First-principles data

BiCrS3 (R3c) / r²SCANh / r2SCANh band gap 0.86 eV / Eg,dir − Eg (r2SCANh) 0.24 eV
CuCrS2 (R3m) / r²SCANh / r2SCANh band gap 1.44 eV / Eg,dir − Eg (r2SCANh) 0.55 eV; vs experiment: CuCrS2 (R3m): band gap = 0.83 eV (nanostructure, UV-vis-NIR absorption)
MnAgAs (P4/nmm) / r²SCANh / r2SCANh band gap 0.93 eV / Eg,dir − Eg (r2SCANh) 0.00 eV
NaMnBi (P4/nmm) / r²SCANh / r2SCANh band gap 1.31 eV
Ba₂Mn₂SbAsF₂ (P4mm) / r²SCANh / r2SCANh band gap 1.55 eV / Eg,dir − Eg (r2SCANh) 0.00 eV
3R-silver ferrite / r²SCANh / r2SCANh band gap 2.04 eV / Eg,dir − Eg (r2SCANh) 0.03 eV; vs experiment: optical gap = 1.82 eV (3-layer polytype, powder, diffuse reflectance)
IrPS (Pmn2₁) / r²SCANh / r2SCANh band gap 1.94 eV